(110) orthorhombic BaZn<sub>2</sub>Si<sub>2</sub>O<sub>7</sub> surface (Cmcm, #63) by r2SCAN+rVV10 (remark: about 1.4 eV less on a face of like energy) => semilocal electron affinity 3.16 eV, semilocal ionisation energy 7.11 eV
monoclinic ZnNiTe<sub>3</sub>O<sub>8</sub> (C2, #5) by r2SCAN+rVV10 => largest atomic moment 1.64 μB, magnetisation 0.00 T, lead of parallel spins over the best other order -10 meV per magnetic atom
orthorhombic MgRu<sub>5</sub>Ga<sub>6</sub> (Immm, #71) by r2SCAN => formation energy -0.35 eV/atom
orthorhombic NaSi<sub>2</sub>N<sub>3</sub> (Cmc2<sub>1</sub>, #36) by HSE06+D3 => theoretical least direct gap 6.11 eV, density 3.27 g/cm³, energy above competing phases -144 meV/atom
Zr5Si4 (P41212), dilute Ir solute by r2SCAN => heat of solution of Ir -0.25 eV, heat of solution of Ir at saturation 1.39 eV, change of volume by one atom of Ir 2.8 Å³
RhPd2 (P-3m1) by r2SCAN => shear modulus 78 GPa, Young's modulus 205 GPa
(001) tetragonal NbGa<sub>3</sub> surface (I4/mmm, #139) by r2SCAN => surface energy 1.49 J/m2
Ca2CrO4 (Pna21) by r2SCAN+U => formation energy -2.83 eV/atom
trigonal ZnGa<sub>3</sub>ON<sub>3</sub> (P3m1, #156) by a hybrid's calculation of manganese's light (HSE06 ΔSCF on r2SCAN+U's structure, scaled to measurement) => energy of Mn²⁺'s emission 2.292 eV
monoclinic Cr<sub>4</sub>Sn<sub>3</sub>(BP<sub>3</sub>O<sub>12</sub>)(PO<sub>4</sub>)<sub>5</sub> (Cm, #8) by r2SCAN+U (remark: the magnetic order is undecided) => net magnetic moment 0.31 μB/atom
orthorhombic BaIn<sub>2</sub>Se<sub>4</sub> (Fddd, #70) by r2SCAN+rVV10 => binding energy of a hydrogen-like donor 42.7 meV, orbital radius of a hydrogen-like donor 17.7 Å, static permittivity that screens a point charge 9.6
Ca4Mn3SbO12 (P-1) by r2SCAN+U => bulk modulus 176 GPa
tetragonal Zr<sub>4</sub>FePt (I422, #97) by r2SCAN => bulk modulus 124 GPa
cubic Ni<sub>3</sub>S<sub>4</sub> (Fd-3m, #227) by r2SCAN+rVV10 => formation energy -0.51 eV/atom; vs experimental value: formation enthalpy -301.11 kJ/mol (298 K)
rutile-type ZrO<sub>2</sub> (P4<sub>2</sub>/mnm, #136) by HSE06 => formation energy -3.55 eV/atom; vs experimental value: ZrO2 (phase not stated): formation enthalpy -1100.6 kJ/mol (298 K)
orthorhombic BiBr<sub>2</sub>F (Immm, #71) by r2SCAN+rVV10 => formation energy -1.37 eV/atom
monoclinic Mg<sub>2</sub>Si<sub>2</sub>As<sub>3</sub>P (C2, #5) by G₀W₀@r2SCAN (with r2SCAN's spin-orbit coupling added) => theoretical least direct gap by G0W0 with spin-orbit coupling 2.11 eV, theoretical excess of the least direct gap over the band gap by G0W0 with spin-orbit coupling 0.00 eV
hexagonal Mg<sub>2</sub>PtSn (P6<sub>3</sub>/mmc, #194) by r2SCAN => formation energy -0.60 eV/atom
monoclinic AgZn<sub>2</sub>O(BO<sub>3</sub>) (P2<sub>1</sub>/c, #14) by r2SCAN+rVV10 => density 4.79 g/cm³, energy above competing phases 103 meV/atom, cohesive energy 4.64 eV/atom
AlI3Cl6 (C2/c), (31-1) surface by r2SCAN+rVV10 => surface energy 0.15 J/m2
trigonal SrCa<sub>7</sub>Mg<sub>4</sub>O<sub>12</sub> (P3m1, #156) by revTPSS => formation energy -2.82 eV/atom
Cu2CdSiSe3S (Cm) by r2SCAN => bulk modulus 70 GPa
(0001) trigonal BiAlTeO<sub>6</sub> surface (P312, #149) by r2SCAN+rVV10 => semilocal electron affinity 2.15 eV, semilocal ionisation energy 5.24 eV
orthorhombic Sc<sub>2</sub>Se<sub>3</sub> (Fddd, #70) by HSE06 => net magnetic moment 0.00 μB/atom
orthorhombic Sc<sub>2</sub>InN (Cmcm, #63) by r2SCAN => density 5.39 g/cm³, energy above competing phases 80 meV/atom, cohesive energy 5.10 eV/atom, states at Fermi level 0.34 per eV per atom
monoclinic Cs<sub>24</sub>Pr<sub>7</sub>CrO<sub>24</sub> (Cm, #8) by r2SCAN0 (remark: 4f moments left out; the magnetic order is undecided) => net magnetic moment 0.02 μB/atom
(0001) trigonal Mg<sub>4</sub>NiO<sub>4</sub>(OH)<sub>2</sub> surface (P-3m1, #164) by r2SCAN+U+rVV10 => ionization energy 3.11 eV
triclinic In<sub>8</sub>Ir(PF<sub>6</sub>)<sub>7</sub>F<sub>6</sub> (P-1, #2) by r2SCAN => volume 15.0 Å³/atom
rhombohedral Sn<sub>16</sub>PoS<sub>31</sub> (R3m, #160) by r2SCAN => bulk modulus 44 GPa
kesterite Cu2ZnGeS4 (I-4) by HSE06+D3 => theoretical band gap 2.16 eV; vs experimental value: band gap 2.25 eV (single crystal, spectroscopic ellipsometry at room temperature)
orthorhombic Sr<sub>2</sub>BeP<sub>2</sub> (Cmc2<sub>1</sub>, #36) by r2SCAN => formation energy -1.06 eV/atom
Ti2VO4 (C2/m) by r2SCAN+U => density 4.32 g/cm³, energy above competing phases 154 meV/atom, states at Fermi level 0.02 per eV per atom